DFT results

* trigonal SnSi$_2$Ge$_3$ (space group P3m1, trigonal), [0001] axis strained uniaxially by -0.5%: GFN1-xTB (tight binding) softest optical mode frequency at q = 0 (negative if unstable) 37.55 cm⁻¹
* monoclinic IrNi$_3$GeSi$_3$ (space group Pm, monoclinic): PBEsol mean atomic volume 12.8 Å³ per atom
* hexagonal MgCo$_6$Ge$_6$ (space group P6/mmm, hexagonal), -1.5% equibiaxial strain in (0001): PET-OMAD-S (machine-learned potential) mean atomic volume 12.4 Å³ per atom; vs observed: unstrained MgCo6Ge6 (P6/mmm): volume = 13.27 Å³/atom (diffraction)
* cubic Fe$_5$Co$_3$ (space group Im$\bar{3}$m, cubic), +1.5% equibiaxial strain in (111): PBEsol D(E) averaged from about 0.2 eV below to about 0.2 eV above E$_F$ 0.470 states/eV per atom, spin polarization near E$_F$ -31.67 %, largest on-site spin moment 2.675 Bohr magnetons, E$_{strain}$ 6.560 meV/atom, direction-averaged in-plane stress σ$_{ip}$ (positive for tension) 6.626 GPa
* Ni3Fe (space group Pmmn): PW91 net magnetic moment μ 1.13 μ_B/atom; vs observed: Ni3Fe (Cu3Au type, Pm-3m): saturation moment per atom = 1.2 μB (0 K, ordered state)
* alpha′-Ag3In (space group Pm-3m), +1% uniaxial strain along [001]: PBE (remark: doubtful: the k-mesh, or the interpolation on it, may be too coarse) E$_{strain}$ -0.475 meV/atom, uniaxial stress σ (positive in tension) -0.497 GPa
* TaNbCN (space group P-6): r²SCAN formation energy from the elements -0.84 eV per atom
* InGaSb2 (space group P3m1): MACE-MPA-0 (machine-learned potential) bulk modulus K 44 GPa
* monoclinic InSe, +2.25% equibiaxial strain in (010): HSE06@PBE computed energy gap 0.92 eV; vs observed: unstrained InSe (layered): band gap = 1.29 eV (indirect)
* Bi3SbTe6, sheet: PBEsol E$_{vac}$ − E$_{VBM}$ 5.26 eV
* MgSn5O6 (space group Pm): GW (G0W0@PBE) computed energy gap 1.63 eV
* ScZnInO4 (space group R3m): PBEsol lattice parameter along the a axis 3.395 Å, lattice parameter c 26.38 Å, mass per unit volume 5.471 g/cm^3, average distance from each atom to its closest neighbor 2.025 Å
* Sn2SSe2Te (space group P3m1): LDA D(E) averaged from about 0.2 eV below to about 0.2 eV above E$_F$ 0.467 states/eV per atom
* MgCdZnS3 (space group P3m1): SevenNet-l3i5 (machine-learned potential) second-order elastic constant C$_{44}$ 16.00 GPa, Poisson's ratio (Voigt–Reuss–Hill average) 0.352, longitudinal sound velocity v$_l$ (polycrystalline) 4.817 km/s, transverse sound velocity v$_t$ of the polycrystalline aggregate 2.302 km/s, Debye characteristic temperature from elastic data 270.7 K
* orthorhombic GeSi$_2$N$_4$ (space group Imma, orthorhombic), -1.6% equibiaxial strain in (001): SevenNet-l3i5 (machine-learned potential) E$_{strain}$ 7.750 meV/atom, direction-averaged in-plane stress σ$_{ip}$ (positive for tension) -8.817 GPa
* MgHgO2 (space group P3m1): WC (remark: doubtful: it includes the strain energy of another functional's geometry) formation energy from the elements -1.40 eV per atom